Q: What does hybrid DFT (HSE06) give for sodium tin trifluoride (P6_3mc)?
A: The computed VBM–CBM gap is 5.32 eV.

Task: estimate the r2SCAN+D4 result for AgCuI2 (I-42d).
Answer: computed VBM–CBM gap 1.50 eV

Q: What does hybrid DFT (HSE06) give for Cs2NaBiBr6 (P-3m1)?
A: The computed VBM–CBM gap is 3.83 eV.

Q: What does hybrid DFT (HSE06) give for Li4SrP2 (P6_3/mmc)?
A: The computed VBM–CBM gap is 1.60 eV.

Q: What does DFT (r2SCAN) give for NbRuPt4Si (P4/mmm)?
A: The computed VBM–CBM gap is 0.00 eV.

Q: What does r2SCAN+rVV10 give for Rb2CeCl6 (Fm-3m)?
A: The computed VBM–CBM gap is 1.95 eV.

Q: What does r2SCAN+rVV10 give for LaPS (Pnma)?
A: The computed VBM–CBM gap is 0.49 eV.

Q: What does r2SCAN+rVV10 give for Zn2NbOCl6 (C2/m)?
A: The computed VBM–CBM gap is 0.81 eV.

Task: estimate the DFT (PBEsol) result for LaPdSb2 (P4/nmm).
Answer: computed VBM–CBM gap 0.00 eV

Task: estimate the hybrid DFT (HSE06) result for ThCuPO (P4/nmm).
Answer: computed VBM–CBM gap 0.00 eV

Q: What does r2SCAN+rVV10 give for MgZnTe2 (I-42d)?
A: The computed VBM–CBM gap is 2.44 eV.

Task: estimate the r2SCAN+rVV10 result for K2BH4 (P3m1).
Answer: computed VBM–CBM gap 0.00 eV

Task: estimate the rev-vdW-DF2 result for γ-NH4I.
Answer: computed VBM–CBM gap 3.59 eV

Q: What does hybrid DFT (HSE06) give for neodymium dititanate pyrochlore (remark: 4f levels left out)?
A: The computed VBM–CBM gap is 4.47 eV.

Q: What does hybrid DFT (HSE06) give for Li2CdZnP2 (R3m)?
A: The computed VBM–CBM gap is 1.81 eV.

Q: What does hybrid DFT (HSE06) give for titanium(IV) oxychloride (Imm2)?
A: The computed VBM–CBM gap is 3.39 eV.

Q: What does hybrid DFT (HSE06) give for NaIn3Se3 (Pnnm)?
A: The computed VBM–CBM gap is 1.33 eV.

Q: What does DFT (r2SCAN) give for thiospinel CuTi2S4?
A: The computed VBM–CBM gap is 0.00 eV.
Experimentally, it has a band gap of 0 eV (a metal, no gap).

Task: estimate the hybrid DFT (HSE06) result for hexagonal yttrium oxide sulfide (P-3m1).
Answer: computed VBM–CBM gap 4.20 eV
When it is measured, the band gap is 4.6 eV.

Q: What does hybrid DFT (HSE06) give for CaGe3Te4 (R3m)?
A: The computed VBM–CBM gap is 1.14 eV.

Task: estimate the hybrid DFT (HSE06) result for GaN4O4F7 (P1).
Answer: computed VBM–CBM gap 4.89 eV

Q: What does G0W0 with spin-orbit coupling give for LiCdBS3 (P3_1)?
A: The computed VBM–CBM gap is 4.46 eV.

Task: estimate the DFT (r2SCAN) result for PaPt3 (P6_3/mmc).
Answer: computed VBM–CBM gap 0.00 eV

Task: estimate the r2SCAN+rVV10 result for CsHg2Cl5 (I4/mcm).
Answer: computed VBM–CBM gap 2.78 eV